First-principles data

With DFT-PBEsol, we obtain for BaTaRhO$_6$ (P312, trigonal) a minimum optical phonon frequency ω$_{min}$ at the Γ point (imaginary modes negative) of 80.85 cm⁻¹. With DFT-PBEsol, we obtain for double perovskite Sr$_2$CrTaO$_6$ (ferromagnetic order) a theoretical band gap of 0.61 eV. With DFT-PBEsol, we obtain for ordered Sr$_{0.25}$Ca$_{0.75}$HfSb$_2$ (R$\bar{3}$m, rhombohedral) (at 2 GPa) an average volume per atom of 26.6 A^3/atom. With TM, we obtain for PbCd$_4$Se$_5$ (Imm2, orthorhombic) an electron effective mass of 0.76 m_e. Calculations on Lu$_2$AlNbO$_7$ (Cm, monoclinic) ((001) biaxial strain, ε = +0.8%) with MACE-MPA-0 (machine-learned potential) yield an elastic strain energy of 1.152 meV/atom and a direction-averaged in-plane stress σ$_{ip}$ (positive for tension) of 1.588 GPa. With DFT-HSE06, we obtain for ReNi$_7$ (P$\bar{6}$m2, hexagonal) a theoretical band gap of 0.00 eV. Calculations on Pt$_4$Cu$_5$Al$_3$ (P3m1, trigonal) with DFT-r2SCAN yield a formation energy per atom of -0.50 eV/atom. Calculations on CoNiAl$_2$ (P2$_1$/m, monoclinic) with PET-OMat-S (machine-learned potential) yield a minimum optical phonon frequency ω$_{min}$ at the Γ point (imaginary modes negative) of 123.8 cm⁻¹. Calculations on FeRhCu (P4/nmm, tetragonal) (at the lattice parameters of FeRhPd) with DFT (LDA) yield an electronic DOS in a window of about ±0.2 eV centered on the Fermi energy of 1.183 states/eV per atom, a spin polarization near the Fermi level of -14.28 %, a largest atomic spin magnetic moment of 2.535 μB, a MAE per atom (> 0 for easy axis) of 0.018 meV/atom, a K$_{MCA}$ (> 0 for an easy axis) of 0.217 MJ/m³ and an element-resolved orbital moment for the most magnetic element of 0.095 μB. With r²SCAN+D3(BJ), we obtain for β-TeO$_2$ (Pbca, orthorhombic) (at 6 GPa) (remark: doubtful) a harmonic mean of the directional hole effective masses of 0.763 m_e. Calculations on HfMoWN3 (Imm2) (at 2.5 GPa) with rev-vdW-DF2 yield an electronic DOS in a window of about ±0.2 eV centered on the Fermi energy of 0.528 states/eV per atom. With SevenNet-0 (machine-learned potential), we obtain for La$_2$YNi$_9$ (R$\bar{3}$m, rhombohedral) an average volume per atom of 15.0 A^3/atom. With G0W0+BSE, we obtain for dolomite CaMgC$_2$O$_6$ a binding energy E$_b$ of the lowest-energy direct exciton of 3.364 eV, an optical gap (lowest bright exciton) of 6.908 eV and an index of refraction at 589 nm (excitons included) of 1.676. When it is measured, the refractive index is 1.64 (dolomite, orientation-averaged, visible, relative to air). With PET-OMat-S (machine-learned potential), we obtain for Pd$_6$BBi$_2$ (Fm$\bar{3}$m, cubic) a formation energy per atom of -0.25 eV/atom. Calculations on Mg$_2$NF (Fd$\bar{3}$m, cubic) with PET-MAD-S 1.6 (machine-learned potential) yield an average volume per atom of 10.9 A^3/atom. Measurements on Mg2NF (I41/amd) find a volume of 11.00 Å³/atom (diffraction). With PET-OMat-S (machine-learned potential), we obtain for PtAl$_4$Pb (P4/mmm, tetragonal) (remark: doubtful: it relaxed to a cell whose proportions differ from the given one's by over 8%) a formation energy per atom of -0.28 eV/atom.